DFT results

According to CHGNet 0.3.0 (machine-learned potential), rutile MgF2 (space group P42/mnm) (+2% biaxial strain in the (110) plane) has a volume of 11.7 Å³/atom. Experiment gives unstrained MgF2 (P42/mnm) a volume of 10.73 Å³/atom (diffraction).
According to HISS, tetragonal Hf2Cu2PbSiAs2 (space group P-4m2) has a volume of 17.2 Å³/atom.
At the DFT-PBEsol level, Cu6PbWSe8 (space group F-43m) shows a volume of 22.5 Å³/atom.
According to MACE-MPA-0 (machine-learned potential), RuNi2Ga (space group P4/mmm) has a volume of 12.4 Å³/atom.
At the DFT-PBEsol level, monoclinic SrN6 (space group P2_1/m) (+0.5% [100] uniaxial strain) shows a volume of 14.0 Å³/atom.
At the DFT-PBEsol level, tetragonal SrCuSF (space group P4/nmm) shows a volume of 16.2 Å³/atom. As measured, SrCuSF (P4/nmm) has a volume of 16.94 Å³/atom (diffraction).
At the DFT (r2SCAN) level, Pb2Hg2ZnTe5 (space group I-4m2) shows a volume of 38.6 Å³/atom.
According to DFT (r2SCAN), orthorhombic CsPbBr3 has a volume of 38.5 Å³/atom. In the lab, it shows a volume of 39.66 Å³/atom (293 K, diffraction).
At the DFT (LDA) level, monoclinic InGaCl6 (space group C2) shows a volume of 23.2 Å³/atom.
According to PET-OMat-S (machine-learned potential), orthorhombic Au3Cd4 (space group Immm) has a volume of 20.0 Å³/atom.
At the DFT-PBEsol level, orthorhombic W2AlPt (space group Pmmm) shows a volume of 15.1 Å³/atom.
According to DFT (r2SCAN), A15 Mo3Si (space group Pm-3n) ((001) plane strained biaxially by -1.5%) has a volume of 14.3 Å³/atom. When unstrained Mo3Si (Pm-3n) is measured, the volume is 14.64 Å³/atom (diffraction).
At the DFT (r2SCAN) level, hexagonal TiMo2Ru3 (space group P-6m2) shows a volume of 14.6 Å³/atom.
At the PET-MAD-S 1.6 (machine-learned potential) level, tetragonal VPt3Zn2 (space group P4/mmm) shows a volume of 14.2 Å³/atom.
According to r²SCAN+rVV10, tetragonal CdSn2S3 (space group I4/mmm) (I4mm atomic arrangement) has a volume of 23.2 Å³/atom.
According to DFT (r2SCAN), monoclinic Ge3Si4C3 (space group Cm) (under an applied pressure of 16 GPa) has a volume of 12.7 Å³/atom.
At the PET-OMAD-S (machine-learned potential) level, chalcopyrite CdSiAs2 (space group I-42d) (+2% [001] uniaxial strain) shows a volume of 23.9 Å³/atom.
According to SevenNet-l3i5 (machine-learned potential), tetragonal Na3SeO4F (space group I4/mcm) has a volume of 13.7 Å³/atom.
At the hybrid DFT (HSE06) level, monoclinic Mg4La4N4SO3 (space group Cm) shows a volume of 17.5 Å³/atom.
According to hybrid DFT (HSE06), orthorhombic LaPdSi2 (space group Cmcm) ((001) plane strained biaxially by +0.75%) has a volume of 19.6 Å³/atom.
At the DFT-PBEsol level, tetragonal HfTiGe2O8 (space group I-4) shows a volume of 9.8 Å³/atom.
According to DFT-PBEsol, monoclinic Pb2Sn2HgS5 (space group Cm) has a volume of 24.5 Å³/atom.
At the PET-MAD-S 1.6 (machine-learned potential) level, tetragonal V5Pt3 (space group P-4m2) shows a volume of 14.0 Å³/atom.
According to GFN1-xTB (tight binding), Ag7Pb (space group Fm-3m) has a volume of 19.4 Å³/atom.